First-principles data

ordered BaSe0.75Te0.25 [I4/mmm], uniaxially strained by -0.5% along [110] / GGA-PBEsol / volume 36.8 Å³ per atom
pyrite-type O2Zn, under biaxial strain of +1% in the (110) plane / GGA-PBEsol / static permittivity 10.9
Au5Sn [R32], uniaxially strained by -0.75% along [0001] / HSE (remark: without LO-TO splitting) / top optical phonon 134 cm⁻¹
cubic Cl2Sr, under biaxial strain of -4.5% in the (001) plane / PET-MAD-S 1.6+D3(BJ) (machine-learned potential) / mean lattice thermal conductivity at 300 K 4.776 W/(m K) / lattice thermal conductivity across the c axis at 300 K 4.889 W/(m K) / lattice thermal conductivity along the c axis at 300 K 4.549 W/(m K) / mean lattice thermal conductivity at 300 K with a single isotope of each element 4.826 W/(m K) [experiment: unstrained Cl2Sr (Fm-3m): thermal conductivity = 2.11 W/(m K) (ceramic, 300 K, hot-pressed, impure, corrected for 3 vol% TiO2 opacifier), thermal conductivity = 2.3 W/(m K) (300 K)]